Within PET-OMAD-S (machine-learned potential), CaSn2AsBi (space group P3m1) (remark: without LO-TO splitting) is found to have a highest zone-center phonon frequency of 152 cm⁻¹. ordered Hg0.5Zn0.5Te (space group R3m) (+1% biaxial strain in the (11-20) plane) was studied in Stillinger-Weber (force field), where its energy relative to the unstrained cell equals 1.429 meV/atom and its mean in-plane stress, positive in tension equals 0.735 GPa. TiNb5W2C4 (space group Pm) (+1.6% uniaxial strain along [001]) was studied in DFT-PBEsol, where its density of states within about 0.4 eV of the Fermi level equals 0.433 states/eV per atom, its energy relative to the unstrained cell equals 3.510 meV/atom and its uniaxial stress, positive in tension equals 5.720 GPa. Within DFT (r2SCAN), rock-salt BaSe (space group Fm-3m) (remark: without LO-TO splitting) is found to have a highest zone-center phonon frequency of 107 cm⁻¹. In experiments on it, the highest zone-centre phonon is 100 cm⁻¹ (infrared reflection TO mode). Within PBE+D3(BJ), W4Se5Te3 (space group P3m1) (-3.6% biaxial strain in the (0001) plane, other dimensions held) is found to have a mean electron effective mass of 0.37 electron masses. Within DFT-PBEsol, Y2In3GaN6 (space group Cm) is found to have a hole mass (harmonic mean over directions) of 1.476 m_e. Mo (space group Im-3m) was studied in WC, where its density of states within about 0.2 eV of the Fermi level equals 0.615 states/eV per atom, its mean Fermi velocity equals 8.008 10⁵ m/s, its shear modulus (Hill average) equals 124.2 GPa, its Young's modulus (Hill average) equals 324.3 GPa, its elastic constant C11 equals 490.2 GPa and its elastic constant C12 equals 171.7 GPa. Experiment gives it a shear modulus of 125 GPa (bcc, polycrystal), a Young's modulus of 343 GPa (bcc), a C11 of 440.8 GPa (single crystal, 298 K, adiabatic) and a C12 of 172.92 GPa (bcc). Within DFT-PBE, fluorite-type PtSn2 (-2.4% biaxial strain in the (001) plane) (remark: without LO-TO splitting) is found to have a highest zone-center phonon frequency of 148 cm⁻¹. Within DFT-PBE, Mo2RuCoSi2 (space group Pmmm) (-2.4% biaxial strain in the (001) plane) is found to have a lattice constant a of 3.750 Å, a lattice constant b of 4.022 Å, a lattice constant c of 6.012 Å, a density of 7.474 g/cm³, a mean distance to the nearest neighbour of 2.411 Å and a shortest distance from Si to its first shell of neighbours of 2.369 Å. Within MACE-MPA-0 (machine-learned potential), Mg3SiSe (space group P3m1) is found to have a formation energy of -0.33 eV per atom. Within DFT (LDA), AlB6N7 (space group Fmm2) is found to have a hole mass (harmonic mean over directions) of 1.107 m_e. Within HSE06@PBE, MgZnO2 (space group P4/mmm) (-3% uniaxial strain along [110]) is found to have a calculated band gap of 3.53 eV. As measured, Mg0.5Zn0.5O (alloy) has a band gap of 4.5 eV (film, metastable solid solution).